DFT results

compound; space group; case; measured; theory; remark; result
SrV2C2; P4mm; spins alternating (100) planes; -; GGA-PBE; -; "density ρ 4.186 g/cm³; mean distance to the closest neighbouring atom 2.119 angstrom"
cubic ordered Hg₀.₅Zn₀.₅In₂O₄; F4̄3m; -; -; SevenNet-0 (machine-learned potential); -; "GH 40.08 GPa; modulus of elasticity (Hill average) 108.7 GPa; C11 163.3 GPa; C12 106.8 GPa; C44 50.68 GPa; Poisson's ratio νH in the Hill approximation 0.356"
tetragonal ordered SrHf₀.₅Ti₀.₅O₃; I4/m; biaxially strained by +2% in the (110) plane; -; MACE-MPA-0 (machine-learned potential); -; "E(ε) − E(0) 10.77 meV atom⁻¹; average in-plane stress (tensile positive) 6.360 GPa"
SnSiO3; Pm-3m; -; -; revPBE; without LO-TO splitting; highest-frequency Γ mode without LO–TO splitting 549 cm^-1
Mg3Zn3P4; P-43m; -; -; PET-OMat-S (machine-learned potential); -; atomic volume 20.0 Å3/atom
ZrHf2C2Si; P3m1; -2.4% biaxial strain in the (0001) plane; -; GGA-PBE; -; D(E) averaged from about 0.2 eV below to about 0.2 eV above EF 0.265 states/eV per atom
trigonal ordered MoS₀.₅SeTe₀.₅; P3m1; biaxially strained by +0.8% in the (0001) plane; -; mBJ; -; calculated bandgap energy 0.33 eV
tetragonal ordered Cd₀.₂Zn₀.₈Se; I4̄m2; -; Cd0.2Zn0.8Se (alloy, zincblende, F-43m): band gap = 2.37 eV (film, 300 K, spectroscopic ellipsometry); HSE; -; calculated bandgap energy 2.03 eV